DFT results

optB88-vdW run on calcite-type GaBO3 (space group R-3c) finished: lattice constant a = 4.619 Å, lattice constant c = 14.313 Å; vs experiment: a = 4.566, c = 14.176 Å (single crystal, 100 K, single-crystal X-ray diffraction)
PBE0 run on Bi2I4O13 (space group P2_12_12_1) finished: lattice constant a = 5.861 Å, lattice constant b = 12.390 Å, lattice constant c = 16.937 Å; vs experiment: a = 5.683, b = 12.394, c = 16.849 Å (163 K, diffraction, on the paper's own axes)